Calculated properties

Crystal & Space group & Case & Method & Remark & Result & experiment \\
\hline
Ni₂InSb & No. 225 & at 2 GPa & PBE & - & volume per atom 16.2 Å³ per atom & - \\
Os₄GeSi₃ & No. 146 & - & HSE06@PBE & - & calculated Eg^dir 0.972 eV & - \\
Cd₃HgZnSe₅ & No. 9 & - & r²SCAN & - & volume per atom 27.6 Å³ per atom & - \\
wurtzite MgTe & No. 186 & - & PBE & - & volume per atom 35.0 Å³ per atom & volume 32.42 Å³/atom (diffraction) \\
MnFeCo₂ & No. 123 & - & PW91 & doubtful: it includes the strain energy of another functional's geometry & formation energy per atom -0.08 eV per atom & - \\
Zn₂SSe & No. 160 & - & PBE & - & conduction-band effective mass 0.13 m₀ & - \\
SnGeS4 & - & sheet & LDA & - & ionization potential (IP) 6.97 eV & - \\
AgCrSeTe & No. 160 & at 8 GPa & RPBE & - & calculated band gap Eg 0.00 eV & - \\
Zr₄Al₃C₆ & No. 194 & +3% axial strain along [0001] at fixed cross-section & r²SCAN & - & ⟨dNN⟩ 2.187 Å; smallest first-neighbour distance of carbon 1.933 Å; first-shell C bond distance (max.) 2.425 Å & - \\
LaAlO3 & Imma & - & r2SCAN+rVV10 & - & hole effective mass (harmonic mean over directions) 1.561 m₀ & - \\
Na₂Ti₂Sb₂O & No. 139 & under biaxial strain of +2.4% in the (001) plane & PBEsol & - & density of states N(E) averaged over approximately EF ± 0.2 eV 0.582 states/eV per atom; spin polarization around the Fermi energy -9.99 %; maximum spin magnetic moment on a single atom 0.200 μ_B & - \\
ZrTiO4 & Cmmm & +2.4% biaxial strain in the (001) plane & LDA & - & mean in-plane normal stress in the tension-positive convention 8.451 GPa & - \\
FeCo₂Pt & No. 25 & +0.8% uniaxial deformation along [010] & AM05 & - & magnetic moment 1.56 μ_B/atom & - \\
MoS₂ & - & free-standing 2D crystal, +1.5% in-plane uniaxial strain perpendicular to the shortest lattice vector, other dimensions fixed & non-SCC DFTB+LJ (tight binding) & - & lowest q = 0 optical phonon frequency ν_opt (minus sign if imaginary) 479.0 cm-1 & - \\
CaTiO₂Te & No. 156 & - & PBE & - & density of states N(E) averaged over approximately EF ± 0.2 eV 0.244 states/eV per atom; Hill-averaged shear modulus GH 29.55 GPa; Hill-averaged Young's modulus 79.37 GPa; C11 115.0 GPa; C12 76.42 GPa; C13 61.28 GPa & - \\
AgAu2N & P4/mmm & - & PBEsol & - & a 4.186 Å; unit-cell edge length c 4.331 Å; crystallographic density Dx 11.29 g/cc; ⟨dNN⟩ 2.111 Å & - \\